Computed values

r2SCAN+DMFT at 600 K predicts that VLuO₃ perovskite (double counting: following, kelvin: 600) has a proportion of states on the magnetic ions at the poorer edge of the DMFT band gap, defined as 0 if the gap is absent or set by a broad band of 84 %.
r2SCAN+rVV10 predicts that La3AlO6 (Cmc21) has a volume per atom of 15 Å³/atom.
In the lab, CuBiOS (P4/nmm) shows a band gap of 1.07 eV (powder, infrared diffuse reflectance). HSE06 gives CuBiOS (P4/nmm) a theoretical smallest direct gap of 1.58 eV, a theoretical band gap in the presence of spin-orbit coupling of 1.00 eV, a crystallographic density Dx of 8.31 g/cm³ and an energy above the lowest-energy combination of other phases of -37 meV atom⁻¹.
r²SCAN gives an ordered CeSe₀.₅S₀.₅(110) slab (P4/mmm) (remark: on (110), next to Ce) a r2SCAN activation energy for dissociation of adsorbed H₂ of 0.85 eV, a DFT-r2SCAN reaction barrier for H₂ dissociation starting from the free molecule and clean surface of 0.627 eV, a final-state energy for H₂ dissociation onto adjacent sites (r2SCAN) of 0.14 eV and a r2SCAN saddle-point energy for H₂ dissociation of 0.63 eV.
r²SCAN gives Au₂Ca (Imma) a formation enthalpy of -0.8 eV per atom.
r²SCAN predicts that HgRh₂Ca₅ (I4/mcm) has a crystallographic density Dx of 4.67 g/cm³, an energy above the lowest-energy combination of other phases of -5 meV atom⁻¹, a cohesive energy (E_coh) of 3.14 eV per atom and a density of states at the Fermi energy of 0.55 per eV per atom.
r2SCAN+rVV10 gives a GaGd₃O(110) slab (Pm3̄m) a specific surface energy of 1.3 J/m^2.
G0W0 with spin-orbit coupling predicts that Ti₂ZrPb₃O₉ (Pmm2) has a theoretical energy gap of 3.7 eV.
derived from HSE06, and from the study of doping limits (r2SCAN, against HSE06's band edges) predicts that ε-V₄Ag₂O₁₁ has an energy span from the hole-doping limit to the electron-doping limit of 1.37 eV.
r²SCAN predicts that an isolated P solute atom in Ni₃CoSi₄ (Pm) has a solution enthalpy ΔH_sol of phosphorus of -0.40 eV, a solution enthalpy ΔH_sol of P at the solid solubility limit of 0.06 eV and a P impurity relaxation volume Ω_rel of -0.4 Å^3.
Experimentally, Lu2SrS4 (Pnma) has a density of 5.84 g/cm³ (CaFe2O4 type, X-ray density). r²SCAN gives Lu₂SrS₄ (Pnma) a crystallographic density Dx of 5.65 g/cm³, an energy above the lowest-energy combination of other phases of 18 meV atom⁻¹ and a cohesive energy (E_coh) of 5.56 eV per atom.
the study of a defect (r2SCAN, against HSE06's band edges, with one trapped carrier's self-interaction removed) gives the point defect Liᵢ in TiBa₂O₄ (P2₁/c) a ΔHf of the defect at EF = E_VBM + Eg/2 in its most favorable growth limit of -0.95 eV and a midgap interstitial formation energy E_form relative to the elemental phase of -1.07 eV.
G0W0 with spin-orbit coupling predicts that Sn₂Hg₃Ag₄Se₉ (P1) has a theoretical energy gap of 1.0 eV.
HSE06 predicts that VMg₆O₈ (Fm3̄m) has a volume per atom of 10 Å³/atom.
HSE06+D3 predicts that InSiSe₃ (P3̄1m) has a theoretical energy gap of 1.6 eV.
r²SCAN gives Pd2Au3 (Cmcm) an incompressibility of 164 GPa.